Calculated properties

## MgGeTiSnO6 [R3]
DFT-PBE results
remark: doubtful
static dielectric constant κ: 23.6

## ordered Si0.5Ge0.5(11-20) surface [R-3m], H-terminated 7.9 Å slab
DFT-PBEsol results
electron affinity (EA): 3.44 eV

## As2 Na1 Sn2 [C2/m]
DFT-r2SCAN results
remark: doubtful
DOS within ~0.4 eV of EF: 0.254 states/eV per atom

## TaTe4 [P4/mcc]
HSEsol results
computed band gap: 0.00 eV
experimental value: band gap = 0 eV (metallic, no gap)

## O6 Sn1 Ti1 Zn2 [R3]
PET-MAD-S 1.6 (machine-learned potential) results
enthalpy of mixing ΔH_mix from the R3c end members ZnTiO3 and ZnSnO3: 13.13 meV atom⁻¹

## KLaTiO4 [P4/nmm]
r2SCAN+rVV10 results
mean atomic volume: 14.0 A^3/atom
experimental value: volume = 14.20 Å³/atom (298 K, diffraction)

## Ag2 Hg1 Si1 Te4 [I-42m]
DFT-r2SCAN results
mean atomic volume: 31.6 A^3/atom

## Ge1 P3 Si2, free-standing 2D crystal
revTPSS results
remark: doubtful: the result may have an error that comes from the set-up or the analysis
electron affinity (EA): 3.97 eV

## PdNiBi2 [P-3m1], (11-20) surface, 8.5 Å film
DFT-PBE results
surface energy: 0.69 J m-2

## Hg1 Na2 O2, (110) surface slab, approximately 7 Å thick, with Pb on the outermost Hg sites
LAK results
computed band gap: 1.45 eV

## Ge2 Ni1 Pd1, (100) surface slab, thickness ≈ 9 Å, indices referred to the ordered cell, Co substituted for the outermost Ni
DFT-r2SCAN results
work function φ: 4.67 eV

## Bi1 S4 Sb3 Se2, free-standing 2D crystal
HSE06@PBE results
electron affinity (EA): 4.88 eV

## Bi1 Ge2 Sb1 Te5 [R3m], neutral point defect Va_{Ge} (site 2 of 2), supercell size: 36 atoms, reference: pure elements
SevenNet-l3i5 (machine-learned potential) results
remark: doubtful: it includes the strain energy of another functional's geometry
defect formation enthalpy ΔHf: 0.37 eV

## cassiterite (SnO2), neutral point defect F_{i}, 24-atom host supercell, Sn-rich regime
DFT-PBEsol results
defect formation enthalpy ΔHf: 1.12 eV

## Cu2BiSbS4 [Pmn21]
DFT-PBE results
remark: doubtful: it includes the strain energy of another functional's geometry
enthalpy of mixing ΔH_mix from the Pnma end members CuBiS2 and CuSbS2: 1.364 meV atom⁻¹

## Ag1 F2 Li1(100) surface [Pmn2_1], 9.4 Å slab
HSEsol results
VBM depth below vacuum: 7.39 eV

## Al1 As3 Ga1 In1(10-10) surface [P6_3mc], 7.1 Å slab
HSE06@PBE results
electron affinity (EA): 3.62 eV

## L10 NiFe [P4/mmm], (101) surface, 10.1 Å film
PW91 results
DOS within ~0.2 eV of EF: 0.832 states/eV per atom
spin polarization near the Fermi level: -63.10 %
largest single-site spin moment (m_max): 2.814 μB

## N1 W1, (10-10) surface slab, approximately 8 Å thick, with Ga on the outermost W sites
DFT-PBE results
mean nearest-neighbour distance: 1.946 Å
z_max − z_min of the atomic positions: 6.868 Å
substituent–host nearest-neighbor distance in the film: 1.925 Å

## La2 O1 S2 [P2_1/c]
DFT-PBEsol results
conduction-band effective mass: 1.27 m_0

## Cl3 Cr2 F3, point defect Co_{Cr} in a sheet, 25% Co doping
DFT-HSE06 results
remark: doubtful
computed largest energy gap near the Fermi level: 1.504 eV

## FeSi-type RuSi(001) surface [P2_13], 9.4 Å slab
WC results
remark: doubtful: it includes the strain energy of another functional's geometry
surface energy: 2.36 J m-2

## langasite-type Sr3Al3Si2TaO14, neutral point defect Va_{O} (next to 1 Al and 1 Ta), supercell size: 46 atoms, reference: pure elements
DFT (LDA) results
remark: doubtful: it includes the strain energy of another functional's geometry
defect formation enthalpy ΔHf: 6.85 eV

## Sc2 Te3 [R-3m], free-standing 2D crystal, 3 ML
PBE+D3(BJ) results
cleavage energy: 0.46 J m-2

## Bi1 In1 Sb4 Te9 [Cm], free-standing 2D crystal, 2 ML
PBE+D3(BJ) results
remark: doubtful
electron affinity (EA): 4.64 eV

## Y3Sc4InN8 [Pmmm], neutral Y vacancy (site 2 of 3), 32-atom cell, from the pure elements
DFT (LDA) results
remark: doubtful: it includes the strain energy of another functional's geometry
defect formation enthalpy ΔHf: 9.74 eV

## In1 Sb1, (110) surface slab, approximately 9 Å thick, with N on the outermost Sb sites
DFT-r2SCAN results
work function φ: 4.61 eV

## Cd1 O3 Sn1 [R32], point defect N_{O} (4-fold site), 16.7% N doping
revPBE+D3(BJ) results
computed HOMO-LUMO gap: 0.000 eV

## Ag1 Al1 [Pm], point defect Zn_{Al} (site 2 of 4), 1/16 substitution
DFT-PBEsol results
ΔE_sub: 0.07 eV

## Cu3 Sb1 Se4(100) surface [I-42m], 5.6 Å slab
DFT-PBEsol results
surface energy: 0.54 J m-2

## SiO2 [P6322]
HSE06@PBE results
computed largest energy gap near the Fermi level: 7.240 eV
computed HOMO-LUMO gap: 7.240 eV
experimental value: SiO2 (amorphous, fused silica): band gap = 8.9 eV

## Heusler Ni2MgSn(110) surface, 8.6 Å slab
DFT-r2SCAN results
work function φ: 4.13 eV